Computed values

With optB88-vdW, we obtain for Hf3S4Se2 in P-3m1 (remark: doubtful: it includes the strain energy of another functional's geometry) a heat of formation of -1.7 eV atom⁻¹. With r²SCAN, we obtain for B1 SrTe (remark: without LO-TO splitting) a highest-frequency Γ mode without LO–TO splitting of 117 1/cm. Calculations on Sb3O7F in Cmmm with LDA (remark: doubtful) yield a DOS near EF (about ±0.4 eV) of 0.077 states/eV per atom. Calculations on YRu2P2 in I4/mmm (-1% uniaxial strain along [001]) with r²SCAN yield an average transverse strain of 0.196 %. Calculations on Ge7Si3 in R3m (+1.6% isotropic strain within the (10-10) plane) with PET-OMat-S (machine-learned potential) yield a volume of 23 Å^3/atom. With LDA, we obtain for FeNiB2 in P2/c (remark: doubtful: it includes the strain energy of another functional's geometry) a configurational energy (I-4m2 ordering taken as zero) of -17.16 meV atom⁻¹. Calculations on Mg7S5Se2 in I-4m2 with SevenNet-l3i5+D3(BJ) (machine-learned potential) yield a C44 of 23.25 GPa, a VRH Poisson's ratio of 0.366, a vL (polycrystal) of 5.650 km s⁻¹, an aggregate shear-wave velocity VS of 2.596 km s⁻¹ and a Debye temperature from elastic wave velocities of 305.0 K. With HSE06@PBE, we obtain for ZnCdTe2 in P-4m2 a computed bandgap of 1.7 eV. With PW91, we obtain for Zn3InGaO6 in R3m (uniaxially strained by +3% along [0001]) a computed lowest direct bandgap of 0.866 eV. Calculations on Bi5As3 in R3m with PET-OMAD-S (machine-learned potential) yield a heat of formation of 0.0 eV atom⁻¹. Calculations on Pb4SnSe5 in I4/mmm (+1.6% isotropic strain within the (001) plane) with SevenNet-0 (machine-learned potential) yield a volume of 30 Å^3/atom. Calculations on SnSi2 in I4/mmm with GGA-PBEsol yield a volume of 19 Å^3/atom. In experiments on unstrained GaN (zinc blende, F-43m), the density is 6.02 g/cm³ (300 K, X-ray density). With GGA-PBEsol, we obtain for zinc blende GaN in F-43m (-2.4% isotropic strain within the (001) plane) a crystal density of 6.264 g/cc, a ⟨dNN⟩ of 1.933 Å, a distance from gallium to the closest atom in its first coordination shell of 1.933 Å, a maximum distance from Ga to its first-shell neighbors of 1.933 Å and an ε⊥ (normal to the (001) plane) of 2.511 %. Calculations on KNaLi2Se2 in P4mm (-1% isotropic strain within the (001) plane) with GW (G0W0 from PBE) yield a computed lowest direct bandgap of 3.639 eV. Experiment gives unstrained Fe2O3 (R-3c) a volume of 10.04 Å³/atom (diffraction). With rigid-ion Morse (force field), we obtain for Fe2O3 in R-3c (+1.6% isotropic strain within the (0001) plane) a volume of 10 Å^3/atom. Calculations on Ti2TaVSi4 in Pmm2 with GGA-PBE yield a lattice parameter a of 2.924 Å, a unit-cell parameter b of 8.223 Å, a length of lattice vector c of 4.938 Å, a crystal density of 6.154 g/cc, a ⟨dNN⟩ of 2.621 Å and a distance from titanium to the closest atom in its first coordination shell of 2.623 Å. Experimentally, unstrained LiNbO3 (trigonal, R3c) has a band gap of 4.2 eV (single crystal). With HSE06@PBE, we obtain for paraelectric LiNbO3 in R-3c (+1.5% biaxial strain in the (0001) plane, other dimensions held) a computed bandgap of 4.3 eV. Calculations on Sb in Pm-3m with AM05 (remark: doubtful) yield a DOS near EF (about ±0.2 eV) of 0.477 states/eV per atom. With PET-MAD-S 1.6+D3(BJ) (machine-learned potential), we obtain for SiMoN2F4 in Amm2 a volume of 14 Å^3/atom. With PET-OMat-S (machine-learned potential), we obtain for Fe3PtNi2 in C2/m (+3% isotropic strain within the (001) plane) a volume of 13 Å^3/atom. With optB88-vdW, we obtain for WMoS3Se in P3m1 (-1% isotropic strain within the (0001) plane) an electron band mass of 0.59 m_e. In experiments on AlAs (zinc blende, F-43m), the highest zone-centre phonon is 363 cm⁻¹ (Raman). Calculations on wurtzite AlAs in P63mc with MACE-MPA-0 (machine-learned potential) (remark: without LO-TO splitting) yield a highest-frequency Γ mode without LO–TO splitting of 327 1/cm. With r²SCAN, we obtain for PbVB3O7 in Cmme a magnetic moment of 0.0 μ_B/atom. When InSb (F-43m) is measured, the shear modulus is 22.1 GPa (isotropic average of measured elastic constants). When InSb (zincblende, F-43m) is measured, the Young's modulus is 61.9 GPa (isotropic polycrystal average). Calculations on rock-salt InSb in Fm-3m with GGA-PBEsol yield a DOS near EF (about ±0.2 eV) of 0.621 states/eV per atom, an average electron speed at the Fermi level of 9.965 10⁵ m/s, a Voigt–Reuss–Hill shear modulus of 16.20 GPa, a Young's modulus E in the Hill approximation of 44.37 GPa, a C11 of 121.8 GPa and a C12 of 24.43 GPa. Calculations on Ag in R-3m with r²SCAN yield a DOS near EF (about ±0.2 eV) of 0.270 states/eV per atom and an average electron speed at the Fermi level of 13.63 10⁵ m/s. Calculations on TiSi2O6 in C222 (-2.25% biaxial strain in the (100) plane) with GGA-PBEsol yield a lattice parameter a of 5.296 Å, a unit-cell parameter b of 9.243 Å, a length of lattice vector c of 5.711 Å, a crystal density of 2.377 g/cc, a ⟨dNN⟩ of 1.644 Å and a distance from oxygen to the closest atom in its first coordination shell of 1.625 Å. Calculations on TiSnS2Se2 in P3m1 with vdW-DF2 yield a DOS near EF (about ±0.2 eV) of 0.095 states/eV per atom. Calculations on Ga2PCl in P-6m2 with rev-vdW-DF2 yield a crystal density of 2.977 g/cc, a ⟨dNN⟩ of 2.475 Å, a lattice parameter a of 3.856 Å, a length of lattice vector c of 17.84 Å and an average P-site bond length (3 nearest neighbors) of 2.278 Å. Calculations on MgCdTe2 in P-4m2 (-1.6% uniaxial strain along [001]) with GGA-PBE yield a lattice parameter a of 4.680 Å, a length of lattice vector c of 6.428 Å, a crystal density of 4.623 g/cc, a ⟨dNN⟩ of 2.826 Å, a distance from tellurium to the closest atom in its first coordination shell of 2.814 Å and a maximum distance from Te to its first-shell neighbors of 2.864 Å. Calculations on Ca2ZrVO6 in P4/mmm with GGA-PBEsol yield a volume of 12 Å^3/atom. With GFN1-xTB (tight binding), we obtain for beta-Si3N4 (-1.5% isotropic strain within the (10-10) plane) a reciprocal of the direction-averaged inverse hole effective mass of 1.718 m_e, an elastic strain energy of 5.618 meV atom⁻¹ and an average in-plane stress (tensile positive) of -5.367 GPa. With GGA-PBE, we obtain for ScIn2AlN4 in P-42m a low-frequency dielectric constant of 12.